Formula & Space group & observed & Functional & Result \\
\hline
chalcopyrite MgSiP$_{2}$ & - & band gap = 2.34 eV (chalcopyrite, UV-vis-NIR transmittance) & DFT-HSE06 & calculated direct band gap 1.97 eV \\
tetragonal MgRhH & I4/mmm, tetragonal & - & DFT-r2SCAN & Drude plasma frequency calculated with r2SCAN 3.74 eV; r2SCAN resistivity of a square wire of width 8 nm at room temperature 20.7 uOhm cm; r2SCAN electron-phonon resistivity at 77 K in the Ziman approximation 1.20 uOhm cm; r2SCAN phonon-limited TCR at room temperature 0.428 % per K; r2SCAN Drude scattering time τ at room temperature 33.6 fs; maximum-to-minimum directional resistivity ratio 1.86 \\
RbAgZnSb4 & F222 & - & r²SCAN+rVV10 & average volume per atom 32.3 Å^3/atom \\
Li2In4S5 & P-3m1 & - & r²SCAN+rVV10 & average volume per atom 23.7 Å^3/atom \\
RbFeSe2 & C2/c & - & r²SCAN+rVV10 & maximum eigenvalue of the hole effective-mass tensor 4.72 m_0; VB1–VB2 splitting at the VBM 0.37 eV; minimum energy separation to the next conduction band for states near the CBM 0.03 eV; minimum splitting between the top two valence bands near the VBM 0.25 eV \\
tetragonal LaReBN & P4/nmm, tetragonal & - & DFT-r2SCAN & average volume per atom 14.3 Å^3/atom \\
LiCd & Pm-3m & - & DFT-r2SCAN & calculated density 5.56 g/cm3; E$_{compound}$ − E$_{competing}$ phases 20 meV atom⁻¹; cohesive energy E$_{c}$ 1.57 eV atom⁻¹; density of states at the Fermi energy 0.30 per eV per atom \\
stibnite (Sb$_{2}$S$_{3}$) & Pnma, orthorhombic & - & r²SCAN+rVV10 & magnetic moment per atom 0.00 μB/atom \\
cubic Rh$_{2}$TlIn & Fm-3m, cubic & - & DFT-r2SCAN & calculated density 12.79 g/cm3; E$_{compound}$ − E$_{competing}$ phases 68 meV atom⁻¹; cohesive energy E$_{c}$ 4.04 eV atom⁻¹; density of states at the Fermi energy 0.74 per eV per atom \\
PtZnGa & F-43m & - & DFT-PBEsol & smallest principal value of the phonon-limited resistivity tensor at room temperature 8.74 uOhm cm; maximum-to-minimum directional resistivity ratio 1.00; ρ(300 K) for 8 nm × 8 nm wire 20.6 uOhm cm \\
hexagonal RbSnAs & P6$_{3}$mc, hexagonal & - & DFT-HSE06 & calculated energy band gap 0.92 eV \\
cubic Li$_{3}$NbS$_{4}$ & P-43m, cubic & - & G0W0@r²SCAN & minimum direct gap from r²SCAN-based G₀W₀ 5.35 eV; smallest vertical gap minus band gap by single-shot GW on r2SCAN orbitals 0.28 eV \\